{"formula": "ZrSSe", "sg": "P3m1", "case": "-2.4% uniaxial strain along [11-20]", "xc": "HSE06", "computed band-gap energy [eV]": 0.77, "observed": "unstrained ZrSSe (alloy, P-3m1): band gap = 1.32 eV (optical absorption)"}
{"formula": "CaCd", "sg": "R-3m, #166", "xc": "PBEsol", "unit-cell parameter a [Å]": 3.785, "unit-cell parameter c [Å]": 14.47, "mass per unit volume [g/cm^3]": 4.232, "average nearest-neighbor distance ⟨d_NN⟩ [Å]": 3.254}
{"formula": "Cu3PTe4", "sg": "I-42m, #121", "case": "+1% (100) biaxial strain", "xc": "PBEsol", "density of states within about 0.2 eV of the Fermi energy [states/eV per atom]": 0.226, "E_strain [meV/atom]": 0.968, "mean biaxial stress (tension positive) [GPa]": 0.652}
{"formula": "BePbAs2", "sg": "R3m, #160", "xc": "PBE", "unit-cell parameter a [Å]": 4.059, "unit-cell parameter c [Å]": 20.29, "mass per unit volume [g/cm^3]": 6.300, "average nearest-neighbor distance ⟨d_NN⟩ [Å]": 2.428, "shortest center-to-vertex distance in the Be coordination polyhedron [Å]": 2.314, "distance from Be to its farthest first-shell neighbor [Å]": 2.369}